How well do first-principles methods describe NpBr3 (P63/m)?

### Lattice constant c
| source | value | notes |
|---|---|---|
| lab | 4.382 Å | diffraction |
| DFT (PBEsol) | 4.352 Å | calculated |

### Lattice constant a
| source | value | notes |
|---|---|---|
| lab | 7.917 Å | diffraction |
| DFT (PBEsol) | 7.787 Å | calculated |

### Volume
| source | value | notes |
|---|---|---|
| lab | 29.73 Å³/atom | diffraction |
| r²SCAN+rVV10 | 29.77 Å³/atom | calculated |
| HSE03 | 30.41 Å³/atom | calculated |
| PBEsol+U | 29.36 Å³/atom | calculated |
| PET-OMat-S (machine-learned potential) | 30.68 Å³/atom | calculated |
| HISS | 30.35 Å³/atom | calculated |
| r²SCAN-L | 30.19 Å³/atom | calculated |
| SevenNet-0+D3(BJ) (machine-learned potential) | 29.06 Å³/atom | calculated |
| N12 | 29.67 Å³/atom | calculated |
| PET-OMat-S+D3(BJ) (machine-learned potential) | 28.84 Å³/atom | calculated |
| DFT (PBEsol) | 28.57 Å³/atom | calculated |
| DFT (r2SCAN) | 30.4 Å³/atom | calculated |
| r²SCAN+U | 30.82 Å³/atom | calculated |
| LDA+U | 28.23 Å³/atom | calculated |
| hybrid DFT (HSE06) | 30.49 Å³/atom | calculated |

### Density
| source | value | notes |
|---|---|---|
| lab | 6.62 g/cm³ | α, hexagonal |
| lab | 6.61 g/cm³ | α, hexagonal |
| r²SCAN+rVV10 | 6.65 g/cm³ | calculated |
| r²SCAN+U | 6.42 g/cm³ | calculated |
| DFT (PBEsol) | 6.928 g/cm³ | calculated |

### Formation energy
| source | value | notes |
|---|---|---|
| lab | -725 kJ/mol, or -1.88 eV/atom | formation enthalpy, hexagonal, 298 K |
| DFT (PBEsol) | -1.392 eV/atom | calculated |
| DFT (r2SCAN) | -2.087 eV/atom | calculated |
| r²SCAN+rVV10 | -1.952 eV/atom | calculated |
| PET-OMat-S+D3(BJ) (machine-learned potential) | -1.559 eV/atom | calculated |
| N12 | -1.434 eV/atom | calculated |
| r²SCAN+U | -1.975 eV/atom | calculated |
| SevenNet-0+D3(BJ) (machine-learned potential) | -1.47 eV/atom | calculated |